Computed values

| crystal | space group | case | functional | remark | result | expt. |
|---|---|---|---|---|---|---|
| TaS2 | - | sheet | r²SCAN | - | work function φ 6.04 eV | - |
| tetragonal MnRu6Al | P4/mmm | - | revPBE | - | computed energy band gap 0.00 eV | - |
| Mg3CdGe2Si2N8 | P1 | on the lattice of Mg3ZnGe2Si2N8 | GGA-PBE | - | directionally averaged hole effective mass (harmonic mean) 1.183 m_e | - |
| Ca2BiNbO6 | Pmm2 | - | rVV10 | - | electron effective mass 2.06 m_e | - |
| sigma-Ni2P2O7 | P21/c | +2% biaxial strain in the (001) plane, other dimensions held | GGA-PBEsol | not the ground state | maximum site-projected spin moment 1.626 μ_B; ΔE vs. the undeformed cell 6.632 meV per atom; direction-averaged in-plane stress σip (positive for tension) 5.520 GPa | - |
| rhombohedral Mg2Cd2HgS5 | R3m | -2.25% axial strain along [0001] at fixed cross-section | GGA-PBEsol | - | ΔE vs. the undeformed cell 3.647 meV per atom; uniaxial tensile stress (negative in compression) -2.107 GPa | - |
| MgSnO3 | C2/m | - | rigid-ion Morse (force field) | - | volume per atom 12.3 A^3/atom | - |
| AuCuSnBi | P3m1 | -2% biaxial strain in the (11-20) plane | r²SCAN | - | density of states within about 0.2 eV of the Fermi energy 0.405 states/eV per atom; average vF 8.524 10⁵ m/s; ΔE vs. the undeformed cell 6.148 meV per atom; direction-averaged in-plane stress σip (positive for tension) -2.153 GPa | - |
| tetragonal Fe7Co4Ni3 | P4/mmm | P = 8 GPa | PET-OMat-S (machine-learned potential) | - | volume per atom 10.7 A^3/atom | - |
| monoclinic Re2WTiTe8 | Pm | - | PBE+D3(BJ) | - | density 9.386 g/cm3; average nearest-neighbor distance ⟨dNN⟩ 2.707 Å; cell length a 6.318 Å; unit-cell edge length b 3.437 Å; unit-cell edge length c 13.28 Å; angle between the a and c axes of the conventional cell 94.54 deg | - |
| rhombohedral Mg2CdZn5S8 | R3m | - | GGA-PBE | - | directionally averaged hole effective mass (harmonic mean) 0.648 m_e | - |
| cubic Sr2ZrHfO6 | Fm-3m | - | GGA-PBEsol | - | volume per atom 14.0 A^3/atom | - |
| monoclinic CsRbGe2Cl6 | Pm | -0.8% [100] uniaxial strain | revPBE+D3(BJ) | - | electron effective mass 1.23 m_e | - |
| rhombohedral Li2Ta2O3Te3 | R3 | - | GGA-PBEsol | - | formation energy from the elements -1.25 eV atom⁻¹ | - |
| Cu6Hg3As4S12 | R3 | +1.5% uniaxial strain along [0001] | GGA-PBE | - | volume per atom 21.4 A^3/atom | unstrained Cu6Hg3As4S12 (R3): volume 20.31 Å³/atom (diffraction) |
| rhombohedral Ti5V2C2N5 | R3m | +1.5% biaxial strain parallel to (0001) | PET-OMAD-S (machine-learned potential) | - | volume per atom 9.3 A^3/atom | - |
| hexagonal NdPrNi12As7 | P-6 | - | GGA-PBE | - | formation energy from the elements -0.53 eV atom⁻¹ | - |
| rhombohedral tungsten disulfide | - | P = 3 GPa | PBE+D3(BJ) | - | total (electronic + ionic) dielectric constant 12.7 | - |
| ZrMo3Se5Te3 | P3m1 | - | LDA | doubtful: it includes the strain energy of another functional's geometry | formation energy from the elements -0.52 eV atom⁻¹ | - |
| monoclinic Zr2Ti3N5 | C2/m | P = 1.5 GPa | r²SCAN | - | density of states within about 0.2 eV of the Fermi energy 0.401 states/eV per atom | - |
| tetragonal Cu2GePSb | P4mm | - | GGA-PBE | - | volume per atom 19.9 A^3/atom | - |
| tetragonal BaSrHfSnO6 | P42/mmc | -3% biaxial strain parallel to (001) | GGA-PBEsol | - | volume per atom 13.3 A^3/atom | - |
| orthorhombic Sn4SiGe5 | Imm2 | biaxially strained by +3% in the (001) plane, cell otherwise fixed | r²SCAN | - | density of states within about 0.2 eV of the Fermi energy 0.064 states/eV per atom; ΔE vs. the undeformed cell 18.91 meV per atom; direction-averaged in-plane stress σip (positive for tension) 3.454 GPa | - |
| cubic ZnN2O6 | Pa-3 | +3% axial strain along [111] at fixed cross-section | PET-MAD-S 1.6+D3(BJ) (machine-learned potential) | - | ΔE vs. the undeformed cell 2.450 meV per atom; uniaxial tensile stress (negative in compression) 2.263 GPa | - |